r2SCAN meta-GGA gives MgPd4Ag (space group Cmmm) a V/N of 15 A^3/atom.
r2SCAN meta-GGA predicts that cubic TaTc (space group Pm-3m) has a V/N of 16 A^3/atom. Experiment gives it a volume of 15.96 Å³/atom (diffraction).